Q: What does r2SCAN meta-GGA give for orthorhombic Cd1 Cu2 Pb1 Se2 Te2 (Fmm2) (external pressure of 2 GPa)?
A: The lattice constant a is 8.511 Å, the lattice constant b is 8.547 Å, the lattice constant c is 11.96 Å, the density is 6.562 g/cm³, the mean distance to the nearest neighbour is 2.510 Å and the mean distance from the Se site to its 4 nearest neighbours is 2.547 Å.

Task: estimate the r2SCAN+D3(BJ) result for triclinic As4 O7 (P$\bar{1}$).
Answer: lattice constant a 6.501 Å, lattice constant b 6.815 Å, lattice constant c 6.991 Å, density 4.806 g/cm³ and mean distance to the nearest neighbour 1.797 Å

Task: estimate the r2SCAN meta-GGA result for trigonal Al2 Lu1 Si2 (P$\bar{3}$m1).
Answer: lattice constant a 4.163 Å, lattice constant c 6.399 Å, density 4.929 g/cm³, mean distance to the nearest neighbour 2.569 Å, shortest distance from Si to its first shell of neighbours 2.486 Å and longest distance from Si to its first shell of neighbours 2.517 Å

Task: estimate the r2SCAN+rVV10 result for hexagonal silicon carbide (P$\bar{6}$m2) ([0001] axis strained uniaxially by -1%).
Answer: lattice constant a 3.079 Å, lattice constant c 6.759 Å, density 2.400 g/cm³, mean distance to the nearest neighbour 1.778 Å, shortest distance from Si to its first shell of neighbours 1.778 Å and longest distance from Si to its first shell of neighbours 1.778 Å
Experiment gives unstrained SiC (phase not stated) a density of 3.21 g/cm³ (platelets).

Q: What does DFT (PBEsol) give for orthorhombic gadolinium scandate ([001] axis strained uniaxially by -1%)?
A: The lattice constant a is 5.732 Å, the lattice constant b is 7.927 Å, the lattice constant c is 5.392 Å, the density is 6.783 g/cm³, the mean distance to the nearest neighbour is 2.111 Å and the shortest distance from Gd to its first shell of neighbours is 2.239 Å.
In the lab, GdScO3 (Pnma) shows a = 5.745, b = 7.929, c = 5.481 Å (diffraction, on the paper's own axes). In the lab, unstrained GdScO3 (perovskite, Pnma) shows a density of 6.638 g/cm³ (from unit-cell volume).

Task: estimate the r2SCAN meta-GGA result for Sc2PBi (P63/mmc) (+1.5% biaxial strain in the (11-20) plane).
Answer: lattice constant a 3.953 Å, lattice constant c 13.77 Å, density 5.975 g/cm³, mean distance to the nearest neighbour 2.757 Å, shortest distance from Bi to its first shell of neighbours 3.023 Å and longest distance from Bi to its first shell of neighbours 3.027 Å

Q: What does r2SCAN meta-GGA give for rhombohedral zirconium(IV) nitride (R$\bar{3}$m) (-0.8% isotropic strain within the (0001) plane)?
A: The lattice constant a is 3.407 Å, the lattice constant c is 25.55 Å, the density is 6.395 g/cm³, the mean distance to the nearest neighbour is 2.142 Å, the shortest distance from Zr to its first shell of neighbours is 2.041 Å and the longest distance from Zr to its first shell of neighbours is 2.299 Å.
As measured, unstrained Zr3N4 (cubic (c-Zr3N4), I-43d) has a density of 7.15 g/cm³.

Q: What does r2SCAN meta-GGA give for Co4Si (I4/m)?
A: The lattice constant a is 5.494 Å, the lattice constant c is 3.588 Å, the density is 8.089 g/cm³, the mean distance to the nearest neighbour is 2.436 Å and the mean distance from Si to its 12 nearest neighbours is 2.486 Å.

Task: estimate the HSE06 hybrid DFT result for low cristobalite (silica) ([001] axis strained uniaxially by +3%).
Answer: lattice constant a 5.087 Å, lattice constant c 7.296 Å, density 2.114 g/cm³, mean distance to the nearest neighbour 1.608 Å, shortest distance from O to its first shell of neighbours 1.608 Å and longest distance from O to its first shell of neighbours 1.609 Å
Experimentally, unstrained SiO2 (cristobalite, tetragonal, P41212) has a density of 2.3 g/cm³. Experimentally, unstrained SiO2 (low-cristobalite, P41212) has a = 4.973, c = 6.95 Å (X-ray diffraction).

Task: estimate the r2SCAN meta-GGA result for cubic Nb1 O1 Sc3 (Pm$\bar{3}$m).
Answer: lattice constant a 4.426 Å, density 4.669 g/cm³, mean distance to the nearest neighbour 2.396 Å and mean distance from Nb to its 12 nearest neighbours 3.130 Å

Q: What does r2SCAN+D3(BJ) give for Cu2Bi2O2SSe (P4mm) (-1.2% uniaxial strain along [001])?
A: The lattice constant a is 3.886 Å, the lattice constant c is 8.634 Å, the density is 8.764 g/cm³, the mean distance to the nearest neighbour is 2.347 Å, the shortest distance from S to its first shell of neighbours is 2.342 Å and the longest distance from S to its first shell of neighbours is 2.342 Å.

Task: estimate the DFT (PBEsol) result for Pt3B2 (R-3c).
Answer: lattice constant a 5.946 Å, lattice constant c 11.82 Å, density 16.71 g/cm³ and mean distance to the nearest neighbour 2.158 Å

Q: What does r2SCAN meta-GGA give for K2SrSnS4 (I-42m) (-4.5% biaxial strain in the (001) plane)?
A: The lattice constant a is 7.354 Å, the lattice constant c is 7.419 Å, the density is 3.417 g/cm³, the mean distance to the nearest neighbour is 2.645 Å, the shortest distance from K to its first shell of neighbours is 3.058 Å and the longest distance from K to its first shell of neighbours is 3.710 Å.

Task: estimate the r2SCAN meta-GGA result for tetragonal Ag3 I4 Li1 (I$\bar{4}$2m) (+3% isotropic strain within the (001) plane).
Answer: lattice constant a 6.731 Å, lattice constant c 12.40 Å, density 4.952 g/cm³, mean distance to the nearest neighbour 2.814 Å, shortest distance from I to its first shell of neighbours 2.787 Å and longest distance from I to its first shell of neighbours 2.861 Å

Q: What does r2SCAN meta-GGA give for triclinic Al2 Co1 Ti2 (P$\bar{1}$)?
A: The lattice constant a is 2.909 Å, the lattice constant b is 5.063 Å, the lattice constant c is 5.365 Å, the density is 4.767 g/cm³, the mean distance to the nearest neighbour is 2.510 Å and the mean distance from Co to its 8 nearest neighbours is 2.526 Å.

Task: estimate the r2SCAN meta-GGA result for rhombohedral Cu3 S3 Se1 V1 (R3m).
Answer: lattice constant a 7.748 Å, lattice constant c 9.222 Å, density 4.330 g/cm³ and mean distance to the nearest neighbour 2.248 Å

Q: What does r2SCAN+D3(BJ) give for trigonal S3 Te1 V1 W1 (P3m1)?
A: The lattice constant a is 3.278 Å, the lattice constant c is 12.48 Å, the density is 6.555 g/cm³ and the mean distance to the nearest neighbour is 2.443 Å.

Task: estimate the r2SCAN meta-GGA result for MgSe (R3m) (+2% uniaxial strain along [1-100]).
Answer: lattice constant a 4.271 Å, lattice constant c 30.59 Å, density 3.240 g/cm³, mean distance to the nearest neighbour 2.578 Å, shortest distance from Se to its first shell of neighbours 2.577 Å and longest distance from Se to its first shell of neighbours 2.591 Å
In experiments on unstrained MgSe (phase not stated), the density is 4.21 g/cm³.

Q: What does r2SCAN meta-GGA give for tetragonal Ge1 O8 Zr3 (I$\bar{4}$2m)?
A: The lattice constant a is 5.015 Å, the lattice constant c is 10.49 Å, the density is 5.968 g/cm³, the mean distance to the nearest neighbour is 1.944 Å, the shortest distance from O to its first shell of neighbours is 1.776 Å and the longest distance from O to its first shell of neighbours is 2.179 Å.
Experimentally, it has a = 5.005, c = 10.452 Å (diffraction).

Q: What does r2SCAN meta-GGA give for B11 TiAg (P4/nmm)?
A: The lattice constant a is 2.900 Å, the lattice constant c is 8.150 Å, the density is 7.548 g/cm³, the mean distance to the nearest neighbour is 2.844 Å, the shortest distance from Ti to its first shell of neighbours is 2.788 Å and the longest distance from Ti to its first shell of neighbours is 2.930 Å.
Experiment gives it a = 4.11 Å (tP4).

Q: What does HSE06+D3 give for hexagonal Br1 H1 I1 Y1 (P6$_{3}$mc)?
A: The lattice constant a is 3.898 Å, the lattice constant c is 15.09 Å, the density is 4.961 g/cm³ and the mean distance to the nearest neighbour is 2.625 Å.

Task: estimate the r2SCAN meta-GGA result for In5PSb4 (R3m).
Answer: lattice constant a 4.547 Å, lattice constant c 55.72 Å, density 5.453 g/cm³ and mean distance to the nearest neighbour 2.750 Å

Q: What does r2SCAN meta-GGA give for zinc-blende ZnTe?
A: The lattice constant a is 6.113 Å, the density is 5.612 g/cm³, the mean distance to the nearest neighbour is 2.647 Å and the mean distance from Zn to its 4 nearest neighbours is 2.647 Å.
In the lab, it shows a = 6.103 Å (cubic) and a density of 5.636 g/cm³ (cubic, single crystal, 298 K).

Q: What does HSE06 hybrid DFT give for trigonal Cd5 Mg1 S2 Te4 (P3m1) (external pressure of 3 GPa)?
A: The lattice constant a is 4.377 Å, the lattice constant c is 21.47 Å, the density is 5.412 g/cm³, the mean distance to the nearest neighbour is 2.621 Å, the shortest distance from Cd to its first shell of neighbours is 2.503 Å and the longest distance from Cd to its first shell of neighbours is 2.791 Å.

Task: estimate the r2SCAN meta-GGA result for orthorhombic V1 W1 (Cmmm).
Answer: lattice constant a 3.087 Å, lattice constant b 4.434 Å, lattice constant c 4.264 Å, density 13.36 g/cm³, mean distance to the nearest neighbour 2.632 Å and shortest distance from W to another atom 2.632 Å

Task: estimate the HSE06+D3 result for SiSSe (C2/m).
Answer: lattice constant a 11.84 Å, lattice constant b 5.694 Å, lattice constant c 5.705 Å, density 2.736 g/cm³, mean distance to the nearest neighbour 2.177 Å and β of the conventional cell 118.6 °
As measured, SiSSe (phase not stated) has a density of 2.67 g/cm³ (orthorhombic, shock-synthesised, X-ray density).

Task: estimate the r2SCAN meta-GGA result for Hf2ZrTaSi2 (Fmm2).
Answer: lattice constant a 5.181 Å, lattice constant b 9.045 Å, lattice constant c 9.207 Å, density 10.55 g/cm³ and mean distance to the nearest neighbour 2.694 Å

Q: What does r2SCAN meta-GGA give for InGa3N4 (P-4m2)?
A: The lattice constant a is 3.263 Å, the lattice constant c is 9.318 Å, the density is 6.362 g/cm³, the mean distance to the nearest neighbour is 1.984 Å, the shortest distance from N to its first shell of neighbours is 1.960 Å and the longest distance from N to its first shell of neighbours is 2.135 Å.

Q: What does HSE06 hybrid DFT give for tetragonal Cu1 O1 S1 Y1 (P4/nmm) (external pressure of 5 GPa)?
A: The lattice constant a is 3.768 Å, the lattice constant c is 8.185 Å, the density is 5.729 g/cm³, the mean distance to the nearest neighbour is 2.288 Å and the mean distance from the S site to its 4 nearest neighbours is 2.380 Å.

Q: What does r2SCAN meta-GGA give for tetragonal O4 Sn1 Ti1 (I4$_{1}$md)?
A: The lattice constant a is 6.617 Å, the lattice constant c is 6.177 Å, the density is 5.662 g/cm³ and the mean distance to the nearest neighbour is 1.970 Å.

Q: What does r2SCAN meta-GGA give for cubic Cs2 H6 In1 Na1 (Fm$\bar{3}$m) (external pressure of 3 GPa)?
A: The lattice constant a is 8.559 Å, the density is 4.339 g/cm³, the mean distance to the nearest neighbour is 2.203 Å, the shortest distance from In to its first shell of neighbours is 1.948 Å, the longest distance from In to its first shell of neighbours is 1.948 Å and the change in volume is -9.654 %.

Q: What does DFT (PBEsol) give for CdS (P63mc) (at 6 GPa)?
A: The lattice constant a is 4.010 Å, the lattice constant c is 52.35 Å, the density is 5.267 g/cm³, the mean distance to the nearest neighbour is 2.455 Å, the shortest distance from S to its first shell of neighbours is 2.454 Å and the longest distance from S to its first shell of neighbours is 2.455 Å.
In experiments on CdS (wurtzite, zincblende) at ambient pressure, the density is 4.82 g/cm³ (300 K).